{"compound": "Bi7V8ReO32", "space_group": "P1", "method": "DFT-HSE06", "calculated energy band gap [eV]": 1.66}
{"compound": "Sb4SiSe4", "space_group": "P-3m1", "method": "r2SCAN+rVV10", "mass per unit volume [g/cm3]": 5.73, "formation energy with respect to competing phases [meV per atom]": 169, "cohesive energy (E_coh) [eV atom⁻¹]": 3.08, "D(EF) [per eV per atom]": 0.01}
{"compound": "rhenium (Re)", "space_group": "#225", "expt.": "Re (P63/mmc): work function 5.1 eV (value at 0 K, vacuum thermionic emission)", "method": "r2SCAN, for its lowest face", "surface energy γ [J/m²]": 2.61, "work function [eV]": 5.17}
{"compound": "cerium cobalt phosphide Ce2Co12P7", "space_group": "#174", "system": "(12-31) slab", "method": "DFT-r2SCAN", "remark": "on the CoP2 side of (12−31), next to Co", "r2SCAN energy of H2 fragments coadsorbed on neighboring sites [eV]": -0.43}
{"compound": "scandium zirconium nitride Sc2Zr3N4", "space_group": "#164", "method": "revTPSS", "average volume per atom [Å³/atom]": 13.1}
{"compound": "Sc4Hf3O12", "space_group": "P-1", "system": "interstitial Al", "method": "the study of a defect (r2SCAN, against HSE06's band edges, with one trapped carrier's self-interaction removed)", "defect formation energy at mid-gap under the most favorable growth conditions [eV]": -1.76, "midgap interstitial formation energy E_form relative to the elemental phase [eV]": -2.11}
{"compound": "KSrVO4", "space_group": "Pnma", "expt.": "volume 15.30 Å³/atom (diffraction)", "method": "DFT-r2SCAN", "average volume per atom [Å³/atom]": 15.4}
{"compound": "rubidium hafnium bromide RbHf2Br9", "space_group": "#13", "method": "r2SCAN+rVV10", "formation energy from the elements [eV atom⁻¹]": -1.68}
{"compound": "SrMn3(PO4)3(010) slab", "space_group": "#74", "method": "r2SCAN+U", "H2O adsorption energy at a metal or metalloid cation site [eV]": -0.98, "CO adsorption energy at a metal or metalloid cation site [eV]": -0.28, "relative energy of adsorption ΔEad(CO) − ΔEad(H2O) at a surface metal or metalloid ion [eV]": 0.70}
{"compound": "Cu2InBSe4", "space_group": "#82", "method": "r2SCANh", "formation energy from the elements [eV atom⁻¹]": -0.40}
{"compound": "iron vanadium telluride FeVTe2", "space_group": "#14", "system": "no spin", "method": "r2SCAN+rVV10", "mass per unit volume [g/cm3]": 7.17, "cohesive energy (E_coh) [eV atom⁻¹]": 3.82, "D(EF) [per eV per atom]": 1.438}
{"compound": "BaTa2O6", "space_group": "Pbam", "expt.": "BaTa2O6 (hexagonal, P6/mmm): density 7.65 g/cm³ (experimental density); BaTa2O6 (orthorhombic): band gap 4.1 eV; BaTa2O6 (tetragonal, P4/mbm): band gap 3.8 eV", "method": "DFT-HSE06", "calculated direct band gap [eV]": 5.11, "calculated electronic band gap Eg with SOC included [eV]": 4.45, "mass per unit volume [g/cm3]": 7.92, "formation energy with respect to competing phases [meV per atom]": 7}
{"compound": "BaAgP", "space_group": "P63/mmc", "method": "r2SCAN+rVV10", "G [GPa]": 37, "elastic modulus (E) [GPa]": 93}
{"compound": "magnesium cadmium zinc selenide MgCdZn2Se4", "space_group": "#82", "system": "neutral v(Se) defect, Se-rich", "method": "DFT-HSE06", "defect formation enthalpy ΔHf [eV]": 3.59}
{"compound": "Ni3SiH", "space_group": "#221", "method": "DFT-r2SCAN", "average volume per atom [Å³/atom]": 8.8}
{"compound": "Ta4AlC3 MAX phase(10-11) slab", "method": "DFT-r2SCAN", "surface energy γ [J/m²]": 2.47}
{"compound": "lithium lanthanum tantalum oxide LiLa2TaO6", "space_group": "#14", "method": "DFT-HSE06", "formation energy from the elements [eV atom⁻¹]": -3.23}
{"compound": "barium bismuth oxide Ba5Bi3O", "space_group": "#62", "method": "DFT-r2SCAN", "magnetization M [μB per atom]": 0.00}
{"compound": "barium zinc vanadium oxide Ba2ZnV2O8", "space_group": "#14", "system": "(101) slab", "method": "r2SCAN+U", "remark": "with the H2O split", "H2O adsorption energy at a metal or metalloid cation site [eV]": -1.54, "relative energy of adsorption ΔEad(H2O) − ΔEad(NH3) at a surface metal or metalloid ion [eV]": -0.31}
{"compound": "Ca8Pt7CF48", "space_group": "R-3", "system": "(01-12) surface", "method": "DFT-r2SCAN", "surface energy γ [J/m²]": 0.08}
{"compound": "cerium copper silicide CeCu6Si2", "space_group": "#123", "method": "DFT-r2SCAN", "bulk elastic modulus [GPa]": 124}
{"compound": "zinc titanium nitride ZnTi4N3", "space_group": "#194", "method": "DFT (LDA)", "mass per unit volume [g/cm3]": 5.79, "formation energy with respect to competing phases [meV per atom]": 38, "D(EF) [per eV per atom]": 0.54}
{"compound": "Ca-Au-Zn compound Ca2AuZn5", "space_group": "#63", "system": "(100) slab", "method": "DFT-r2SCAN", "surface energy γ [J/m²]": 0.96}
{"compound": "hatchite (TlAgPbAs2S5)", "method": "DFT-r2SCAN", "average volume per atom [Å³/atom]": 24.8}